Calculated properties

Q: What does DFT-r2SCAN give for LiAsH2 [P-421m]?
A: The theoretical smallest direct band-gap energy E_g,dir is 3.27 eV.

Q: What does DFT-r2SCAN give for BiSnCs2As [C2/m]?
A: The net magnetic moment μ is 0.00 μB per atom.

Q: What does DFT-r2SCAN give for Li2NdIn [Fm-3m]?
A: The shear elastic modulus is 33.2 GPa and the elastic modulus (E) is 79 GPa.

Task: estimate the r2SCAN+rVV10 result for diiron arsenide [P4/nmm].
Answer: maximum local magnetic moment 2.91 Bohr magnetons, volume magnetization μ_0M 0.00 T, magnitude of the spin polarisation P at the Fermi energy 0.0 % and min(E_non-FM) − E_FM -5.7 meV per magnetic atom
As measured, it has an ordered moment of 2.05 μB (for Fe, 290 K, Fe II site).

Q: What does DFT-PBE give for Ir2P [Fm-3m]?
A: The bulk modulus is 279 GPa.
Measurements on Ir2P (Fm-3m) find a bulk modulus of 306 GPa (cubic anti-fluorite (CaF2-type), 300 K, synchrotron powder XRD in diamond anvil cell).

Q: What does DFT-r2SCAN give for Sn2Au2AgTi [I-42d]?
A: The net magnetic moment μ is 0.00 μB per atom.

Q: What does r2SCAN+U give for RuMn2Ca4O9 [P1]?
A: The net magnetic moment μ is 0.00 μB per atom.

Task: estimate the DFT-r2SCAN result for FeV3Zr2 [P63/mmc].
Answer: ΔE_f -0.05 eV atom⁻¹